{"formula": "monoclinic TiSnSe4", "sg": "P2_1/m", "case": "atomically thin sheet, layer number N = 1", "xc": "LDA", "IP [eV]": 5.71}
{"formula": "trigonal ordered In0.5Al0.5N", "sg": "P3m1", "xc": "GGA-PBEsol", "remark": "doubtful", "orientationally averaged electronic relative permittivity εr,∞": 6.846, "directionally averaged long-wavelength refractive index": 2.616}
{"formula": "monoclinic BiSbS3", "sg": "Cm", "case": "atomically thin sheet, 2L", "xc": "PBE+D3(BJ)", "remark": "doubtful", "CBM depth below vacuum [eV]": 5.30}
{"formula": "cubic Rb4MoSe4", "sg": "P-43m", "xc": "GGA-PBEsol", "largest local magnetic moment (spin contribution) [Bohr magnetons]": 1.383}
{"formula": "orthorhombic ordered Sn0.25Si0.75", "sg": "Pmma", "case": "(1 0 0)-oriented surface, 5.9-Å-thick slab passivated with hydrogen", "xc": "GGA-PBEsol", "E_surf with the bulk solid and H2 molecules as reference states [J/m^2]": 0.173}
{"formula": "hexagonal WO3", "sg": "P6/mmm", "case": "(11-20)-oriented surface, 8.6 Å thin film", "xc": "GGA-PBEsol", "calculated bandgap [eV]": 0.65, "observed": "WO3 (hexagonal, P6/mmm): band gap = 2.74 eV (nanostructure, UV-vis diffuse reflectance)"}
{"formula": "Cu3Ge", "sg": "P-6m2", "case": "neutral O interstitial, 36-atom cell", "xc": "LDA", "density of states N(E) averaged over approximately EF ± 0.4 eV [states/eV per atom]": 0.271}
{"formula": "InAl2N3", "sg": "R3", "xc": "GGA-PBE", "atomic volume [Å³/atom]": 12.3}
{"formula": "PdNi2", "sg": "C2/c", "case": "(001) surface, 10.5 Å film", "xc": "vdW-DF", "remark": "doubtful: it includes the strain energy of another functional's geometry", "surface formation energy [J/m^2]": 1.46}
{"formula": "Rb2PtCl4", "sg": "P4/mmm", "case": "Au substituting for Pt, 1 in 4", "xc": "r²SCAN", "energy of substitution [eV]": 0.71}
{"formula": "In3P2As", "sg": "P3m1", "case": "(11-20) surface, 6.2 Å film", "xc": "GGA-PBEsol", "IP [eV]": 5.06}
{"formula": "hexagonal LaY", "sg": "P-6m2", "case": "(11-20)-oriented surface, 10.9 Å thin film", "xc": "GGA-PBEsol", "avg. NN distance rNN [Å]": 3.470, "film thickness (nucleus to nucleus) [Å]": 9.156, "shortest interatomic distance [Å]": 3.462}
{"formula": "PtCdPb", "case": "slab model of the (110) surface, around 9 Å in thickness", "xc": "revPBE", "calculated bandgap [eV]": 0.00}
{"formula": "rhombohedral CuHFCl", "sg": "R3m", "case": "ε_biaxial = -1%, strain plane (0001) in the ordered-cell basis", "xc": "r²SCAN+rVV10", "calculated maximum bandgap in the neighbourhood of the Fermi energy [eV]": 1.401, "calculated HOMO-LUMO gap [eV]": 1.401}
{"formula": "orthorhombic Li2SiO3", "sg": "Cmc2_1", "xc": "GGA-PBEsol", "static k value": 6.3, "observed": "static permittivity = 6.7 (1 kHz to 10 MHz)"}
{"formula": "monoclinic ordered SnS1.25Se0.75", "sg": "Cm", "xc": "GGA-PBEsol", "formation energy per atom [eV/atom]": -0.39}
{"formula": "W2Se3S", "sg": "Cm", "case": "sheet, 2 layers", "xc": "GGA-PBE", "remark": "doubtful", "CBM depth below vacuum [eV]": 3.47}
{"formula": "triclinic ordered Li3SbSe1.5S1.5", "sg": "P1", "xc": "GGA-PBEsol", "average distance d_avg from Se to the 5 nearest atoms [Å]": 2.611}
{"formula": "orthorhombic PtSi", "sg": "Pnma", "case": "(010) surface, 3.6 Å film", "xc": "GGA-PBE", "remark": "doubtful", "density of states N(E) averaged over approximately EF ± 0.4 eV [states/eV per atom]": 0.548}
{"formula": "hexagonal ZrSeTe", "sg": "P-6m2", "case": "neutral tellurium-on-selenium antisite defect, 24-atom supercell", "xc": "PBE+D3(BJ)", "density of states N(E) averaged over approximately EF ± 0.4 eV [states/eV per atom]": 0.530}
{"formula": "hexagonal Ga3V3N8", "sg": "P-6", "case": "carbon on the nitrogen site (next to 3 V), 1-in-16 replacement", "xc": "GGA-PBE", "remark": "doubtful", "density of states N(E) averaged over approximately EF ± 0.4 eV [states/eV per atom]": 0.125}
{"formula": "Bi4O4IBr3", "sg": "Pm", "xc": "r²SCAN", "static k value": 26.9}
{"formula": "hexagonal Fe3Sn", "sg": "P6_3/mmc", "case": "aluminum on the tin site, 1-in-6 replacement", "xc": "GGA-PBEsol", "density of states N(E) averaged over approximately EF ± 0.4 eV [states/eV per atom]": 0.751, "spin polarisation near the Fermi level [%]": -24.62, "total magnetic moment per cell [Bohr magnetons]": 38.77, "largest local magnetic moment (spin contribution) [Bohr magnetons]": 2.193}
{"formula": "tetragonal ordered Sn0.5Ge0.5O", "sg": "P4/nmm", "case": "neutral hydrogen at an interstitial site, -0.75% biaxial (001) strain, 32-atom supercell, elemental reference states", "xc": "PBE+D2", "remark": "doubtful: it includes the strain energy of another functional's geometry", "formation enthalpy [eV]": 1.10}